Computed values

When Cu2SnS3 (Cc) is measured, the ionisation energy is 5.18 eV (powder, photoemission yield spectroscopy). According to PBE+D3(BJ), the (010) facet of mohite (Cu₂SnS₃) (17.4 Å thick layer) has a valence band maximum below the vacuum level of 4.91 eV.
According to DFT (LDA), wurtzite InSb(112̄0) (9.1 Å thick layer) has a mean nearest-neighbour distance of 2.777 angstrom, a distance between the top and bottom atomic planes of the slab of 7.362 angstrom and a shortest interatomic distance of 2.763 angstrom.
At the DFT-PBEsol level, PdPt₃Hg₂Te₆ (P3̄m1, trigonal) shows a DOS near EF (about ±0.4 eV) of 0.282 states/eV per atom and a ΔE_mix vs. P3̄m1 Pt₂HgTe₃ and P3̄m1 Pd₂HgTe₃ of 4.114 meV atom⁻¹.
According to rev-vdW-DF2, a Ga substitutional on Pb (Ga_{Pb}) in La₄Pb₃ (I4̄3d, cubic) (1 in every 12 substituted) has a DOS near EF (about ±0.4 eV) of 0.786 states/eV per atom.
At the DFT-PBE level, a neutral Li interstitial (Liᵢ) in ordered KBr₀.₅Cl₀.₅ (P4/mmm, tetragonal) (supercell of 32 atoms) (remark: doubtful: the moment doesn't fit the electron count, so bands are partly filled on this k-mesh) shows a net magnetic moment of the simulation cell (spin only) of 0.659 Bohr magnetons and a largest local spin magnetic moment μ_spin of 0.004 Bohr magnetons.
At the PBEsol+D3 level, a neutral Li-on-Si antisite (Li_{Si}) in Li₂SiO₃ (Cmc2₁, orthorhombic) (48-atom simulation cell, with respect to the elemental phases) (remark: doubtful: it includes the strain energy of another functional's geometry) shows a defect formation energy of 9.62 eV.
According to DFT-r2SCAN, a neutral vacant W site (Va_{W}) in W₂MoSi₆ (C222, orthorhombic) (36-atom simulation cell, with respect to the elemental phases) (remark: doubtful: it includes the strain energy of another functional's geometry) has a defect formation energy of 2.60 eV.
At the DFT-r2SCAN level, HfTi₃Si₃Ge (Pm, monoclinic) shows a volume per atom of 15.6 A^3/atom.
At the DFT-PBEsol level, InGa₄P₃As₂ (R3m, rhombohedral) shows a volume per atom of 22.1 A^3/atom.
According to DFT-r2SCAN, LuNbO4 (P2/c) has a heat of formation of -3.47 eV atom⁻¹.
At the DFT (LDA) level, In₅PAs₂Sb₂(112̄0) (R3m, rhombohedral) (6.7 Å thick layer) shows a valence band maximum below the vacuum level of 5.02 eV.
At the DFT-PBE level, the (010) surface of GeSi7 (Cmm2) (19.0 Å film, hydrogen-capped) shows a surface formation energy with respect to the bulk and H₂ molecules of 0.446 J m⁻².
At the HSE06@PBE level, CaFI (P6₃/mmc, hexagonal) shows a theoretical band gap Eg of 4.80 eV.
At the DFT-PBE level, TiMoC(112̄0) (P3m1, trigonal) (6.0 Å thick layer) shows a γ_surf of 3.00 J m⁻².
According to DFT-PBEsol, a (001) film of TiCu (about 12 Å thick) has a DOS near EF (about ±0.2 eV) of 1.166 states/eV per atom.
According to DFT (LDA), Bi2S2BrCl (Pmn21) has a hole effective mass (harmonic mean over directions) of 0.743 m₀.
At the DFT (LDA) level, an ultrathin sheet of alpha-HgI₂ (number of layers: 1) shows a valence band maximum below the vacuum level of 5.94 eV.
At the DFT-PBEsol level, MnFe₂Co₂ (C2/m, monoclinic) shows a volume per atom of 11.0 A^3/atom.
At the DFT-PBE level, a neutral vacant Y site (Va_{Y}) (site 1 of 2) in Y₂ScAlN₄ (P2/m, monoclinic) (supercell of 32 atoms) shows an average displacement of first-nearest-neighbor atoms away from the defect site of 0.091 angstrom and a largest host-atom relaxation distance of 0.267 angstrom.
At the DFT (LDA) level, Fe2AsI (P4mm) shows a theoretical band gap Eg of 0.00 eV.
According to DFT-PBEsol, a Lu substitutional on Be (Lu_{Be}) in BeS₂ (Cccm, orthorhombic) (biaxial ε∥ = +4.5% on (001), 12.5% Lu) has a theoretical widest band gap in the vicinity of the Fermi level of 0.573 eV and a theoretical energy of the lowest unoccupied state relative to the highest occupied state of 0.000 eV.
At the PBE+D3 level, a neutral Se vacancy in SnSSe (P63mc) (under +1.6% of biaxial strain in the (0001) plane (on the ordered crystal's own axes), 24-atom cell, from the pure elements) shows a defect formation energy of 1.25 eV.
At the SevenNet-0 (machine-learned potential) level, a neutral Al vacancy (11-fold site) in Pt2Al3 (P-3m1) (under -0.8% of biaxial strain in the (0001) plane, 30-atom cell, Al-rich) shows a defect formation energy of 1.65 eV.
At the DFT-r2SCAN level, CdSb(100) (Pbca, orthorhombic) (12.8 Å thick layer) shows a γ_surf of 0.36 J m⁻².
At the DFT-r2SCAN level, a neutral vacant In site (Va_{In}) in zinc-blende InP (F4̄3m, cubic) (supercell of 32 atoms) shows an average displacement of first-nearest-neighbor atoms away from the defect site of -0.117 angstrom and a largest host-atom relaxation distance of 0.117 angstrom.
According to DFT-HSE06, the (110) surface of half-Heusler YAuSn (F-43m) (4.7 Å film) has an E_vac − E_CBM of 3.21 eV.
According to DFT (LDA), Rb₂TeBr₃Cl₃ (Fmm2, orthorhombic) has a heat of formation of -1.41 eV atom⁻¹.
At the PET-OMAD-S (machine-learned potential) level, a neutral Nb-on-Mo antisite (Nb_{Mo}) (site 1 of 2) in NbWMo₂S₈ (P1, triclinic) (24-atom simulation cell, with respect to the elemental phases) (remark: doubtful: it includes the strain energy of another functional's geometry) shows a defect formation energy of -0.23 eV.
At the revPBE level, BeTe (F4̄3m, cubic) shows a volume per atom of 22.8 A^3/atom.
According to DFT-PBE, half-Heusler TiCoSb(110) (6.2 Å thick layer) has an E_vac − E_CBM of 4.18 eV.
At the DFT-PBE level, a neutral vacant In site (Va_{In}) (site 5 of 6) in In₆PAs₃Sb₂ (P3m1, trigonal) (36-atom simulation cell, with respect to the elemental phases) shows a defect formation energy of 2.86 eV.
At the HSEsol level, Al₇InP₆As₂ (C2, monoclinic) shows a theoretical band gap Eg of 2.18 eV.